Compound; Symmetry; System; Functional; Result; experimental value
TiTaMo2Si8; #21; -; optB88-vdW; density of states N(E) averaged over approximately E_F ± 0.4 eV 0.367 states/eV per atom; -
L12 Fe3Pt(111) surface; -; 6.4 Å thick film; DFT (PBEsol); work function Φ 5.01 eV; -
white tin (Sn); -; (100)-oriented surface, 8.7 Å thick film; DFT (PBEsol); calculated energy gap 0.00 eV; bulk Sn (I41/amd): band gap 0 eV (a metal, no gap)
CdZnSe2; P3m1; (11-20) surface, 8.3 Å film; DFT-LDA; calculated energy gap 1.70 eV; bulk CdZnSe2 (alloy, F-43m): band gap 2.1 eV (experimental value quoted from Adachi's 2009 compilation)